Simulation summary

Compound & Space group & Case & experiment & Theory & Remark & Result \\
\hline
NiAs-type MnSe & - & - & - & LDA & - & lowest optical phonon at the zone centre (negative if imaginary) 111.9 cm⁻¹ \\
Al$_{2}$Ni & P-3m1, no. 164 & - & - & GGA-PBEsol & - & density of states within about 0.2 eV of the Fermi level 0.403 states/eV per atom; mean Fermi velocity 5.992 10⁵ m/s \\
rhombohedral Al$_{4}$C$_{3}$ & - & (0001) plane strained biaxially by +1.5% & - & PET-MAD-S 1.6+D3(BJ) (machine-learned potential) & - & energy relative to the unstrained cell 6.320 meV/atom; mean in-plane stress, positive in tension 5.767 GPa \\
W$_{2}$NbTaS$_{8}$ & Cmmm, no. 65 & under +4.5% shear between [001] and [100] & - & LDA & - & density of states within about 0.4 eV of the Fermi level 0.437 states/eV per atom; energy relative to the unstrained cell 8.644 meV/atom; shear stress 3.276 GPa \\
Ir$_{3}$Nb & Pm-3m, no. 221 & - & volume 14.72 Å³/atom (diffraction) & GGA-PBE & - & volume 15.0 Å³/atom \\
MoPN$_{3}$ & Amm2, no. 38 & - & - & TPSS & doubtful & density of states within about 0.2 eV of the Fermi level 0.150 states/eV per atom \\
Zr$_{2}$Hf$_{3}$N$_{5}$ & C2/m, no. 12 & -2.4% uniaxial deformation along [001] & - & GGA-PBE & - & density of states at the Fermi level 0.294 states/eV per atom; energy relative to the unstrained cell 10.11 meV/atom; uniaxial stress, positive in tension -11.68 GPa \\
HgZn$_{2}$SeTe$_{2}$ & P3m1, no. 156 & - & - & r²SCAN & doubtful: the gap is so narrow that the bands may be inverted & hole mass (harmonic mean over directions) 0.130 m_e \\